DFT results

When hexagonal Co<sub>5</sub>Cu<sub>2</sub>Ru [P-6m2] is calculated with DFT (r2SCAN), the net magnetic moment μ is 1.18 μ_B/atom. When tetragonal Al<sub>4</sub>PtSc<sub>2</sub>Sn<sub>2</sub> [I4/mmm] is calculated with DFT (r2SCAN), the near-Fermi-level density of states (DOS, window half-width ≈ 0.2 eV) is 0.367 states/eV per atom. We ran DFT (r2SCAN) on tetragonal HgSSnTe [P4/mmm] and found that its V/N is 26.8 Å3/atom. When In2Al2PAs3 [Cmm2] (-3% biaxial strain in the (001) plane) is calculated with mBEEF, the E<sub>strain</sub> is 15.84 meV atom⁻¹ and the mean in-plane stress σ<sub>∥</sub> (positive = tensile) is -3.353 GPa. We ran PBEsol+DMFT on Mo2Ru7Co3 [Pm] and found that its maximum long-time d-shell magnetic moment in the paramagnetic phase is 0.398 μ_B, its maximum instantaneous local moment of a d shell is 1.768 μ_B and its quasiparticle mass enhancement is 1.354. We ran PET-OMAD-S (machine-learned potential) on orthorhombic indium tantalate [Cmcm] (ε<sub>biax</sub> = -0.8% in the (001) plane) and found that its V/N is 14.7 Å3/atom. In experiments on unstrained InTaO4 (P2/c), the volume is 11.98 Å³/atom (diffraction). When monoclinic GeNb<sub>3</sub>Ni<sub>2</sub>Si<sub>3</sub> [Cm] is calculated with DFT (r2SCAN), the calculated density is 7.194 g/cm^3, the mean NN distance is 2.329 Å, the cell parameter a is 9.541 Å, the lattice parameter b is 3.834 Å, the unit-cell edge length c is 7.487 Å and the β angle of the conventional unit cell is 111.2 deg. When monoclinic AlGa<sub>4</sub>Sb<sub>5</sub> [Cm] is calculated with PET-MAD-S 1.6 (machine-learned potential), the VRH shear modulus G is 27.65 GPa, the Young's modulus E in the Hill approximation is 69.85 GPa, the Hill-averaged Poisson ratio is 0.263, the Vickers hardness H<sub>V</sub> from an empirical formula is 4.175 GPa, the polycrystalline longitudinal sound velocity is 4.054 km/s and the transverse elastic wave velocity in the polycrystal is 2.299 km/s. We ran TM on monoclinic C<sub>2</sub>H<sub>4</sub>O<sub>2</sub>SSe [Pc] (at p = 1.5 GPa) and found that its theoretical band gap is 3.07 eV. We ran DFT (r2SCAN) on Rb2TiClBr5 [I4mm] and found that its V/N is 31.9 Å3/atom. We ran hybrid DFT (HSE06) on tetragonal AuScSn<sub>5</sub> [P4/mmm] (lattice parameters set to ScAuIn<sub>5</sub> values) (remark: doubtful) and found that its near-Fermi-level density of states (DOS, window half-width ≈ 0.2 eV) is 0.518 states/eV per atom. We ran DFT (PBEsol) on tetragonal CdLiRbSe<sub>2</sub> [I-4m2] and found that its cell parameter a is 4.296 Å, its unit-cell edge length c is 14.18 Å, its calculated density is 4.603 g/cm^3 and its mean NN distance is 2.848 Å.